Computed values

## rhombohedral Al1 As4 Ga5 P2 in No. 146
PET-OMAD-S+D3(BJ) (machine-learned potential) results
bulk modulus: 75 GPa

## Mo3AlC2 in P63/mmc
PET-OMAD-S (machine-learned potential) results
bulk modulus: 212 GPa

## CsPbI3 in Pm-3m, on the lattice of CsPbBr3
PBE+D3(BJ) results
bulk modulus: 39 GPa
experimental value: unstrained CsPbI3 (orthorhombic Pnma): bulk modulus = 27.7 GPa (298 K, synchrotron XRD)

## trigonal Ba1 Cd2 Sb2 in No. 164
PET-MAD-S 1.6 (machine-learned potential) results
bulk modulus: 39 GPa

## Cu3Au-type Ni3Pt
EAM (force field) results
bulk modulus: 211 GPa

## cubic ScN
DFT-r2SCAN results
bulk modulus: 215 GPa
experimental value: bulk modulus = 221 GPa (powder, synchrotron XRD in a diamond anvil cell to 53.9 GPa)

## cubic F1 K1 in No. 225
SCAN results
bulk modulus: 38 GPa
experimental value: bulk modulus = 29.3 GPa (NaCl type, mean cation polyhedral modulus, equals crystal's by symmetry)

## rutile VO2 in No. 136
SevenNet-l3i5 (machine-learned potential) results
remark: doubtful: it relaxed to a cell whose proportions differ from the given one's by over 8%
bulk modulus: 232 GPa
experimental value: VO2 (monoclinic M1, P21/c): bulk modulus = 213 GPa (300 K, high-pressure powder XRD)

## Hf3Ge3N8 in R3
PET-OMat-S (machine-learned potential) results
remark: doubtful: the cell is unstable against strain in DFT
bulk modulus: 148 GPa

## tetragonal Bi1 K1 O6 Ru2 in No. 123
MACE-MPA-0 (machine-learned potential) results
bulk modulus: 160 GPa

## trigonal ordered In0.375Ga0.375Al0.25P in No. 156
PET-OMat-S (machine-learned potential) results
bulk modulus: 69 GPa

## trigonal Al3 Ga2 In1 Sb6 in No. 157
PET-MAD-S 1.6 (machine-learned potential) results
bulk modulus: 49 GPa

## Cu2O in Pn-3m
DFT-PBEsol results
bulk modulus: 131 GPa
experimental value: bulk modulus = 105.7 GPa (Cu2O type, 293 K, adiabatic, Hill average from single-crystal elastic constants, ultrasonic pulse)

## trigonal As2 Ni1 O6 in No. 162
DFT-PBEsol results
bulk modulus: 172 GPa

## dyscrasite (Ag3Sb) in No. 25
DFT (LDA) results
bulk modulus: 109 GPa

## hexagonal Te1 Zn1 in No. 181
DFT-PBEsol results
bulk modulus: 55 GPa
experimental value: Te1 Zn1 (zincblende, F-43m): bulk modulus = 51 GPa

## Li3PS2Se2 in P-42m, Cmm2 order with 57% unlike pairs
PET-OMAD-S (machine-learned potential) results
bulk modulus: 32 GPa

## cubic As1 In1 in No. 205
DFT-PBEsol results
bulk modulus: 55 GPa
experimental value: As1 In1 (F-43m): bulk modulus = 58 GPa

## trigonal Cd1 S3 Se3 Zn5 in No. 156
Stillinger-Weber (force field) results
bulk modulus: 74 GPa

## CuAu-type NiPt
DFT-PBEsol results
bulk modulus: 249 GPa

## tetragonal ordered Cd0.25Zn0.75O in No. 121
DFT-PBEsol results
bulk modulus: 134 GPa

## hexagonal ordered KHg0.5Zn0.5As in No. 187
PET-OMat-S (machine-learned potential) results
bulk modulus: 28 GPa

## monoclinic ordered Sc0.6In0.4N in No. 12
PET-OMAD-S (machine-learned potential) results
bulk modulus: 187 GPa

## In4GaAsSb4 in R-3m
PET-OMat-S (machine-learned potential) results
bulk modulus: 48 GPa